Calculated properties

ordered SnGe0.5Si1.5N4 (space group Pm), +0.5% biaxial strain in the (001) plane
functional: PET-OMAD-S (machine-learned potential)
volume: 12.7 Å³ per atom

YAlO3 (space group R-3c), +2% biaxial strain in the (0001) plane
functional: PET-MAD-S 1.6 (machine-learned potential)
volume: 10.4 Å³ per atom
lab value: unstrained YAlO3 (P63/mmc): volume 12.34 Å³/atom (diffraction)

ordered Hf0.5Zr0.5N (space group P-3m1)
functional: r2SCAN
volume: 11.8 Å³ per atom

CrSr3N3 (space group P6_3/m), at 2.5 GPa
functional: vdW-DF-cx
volume: 18.4 Å³ per atom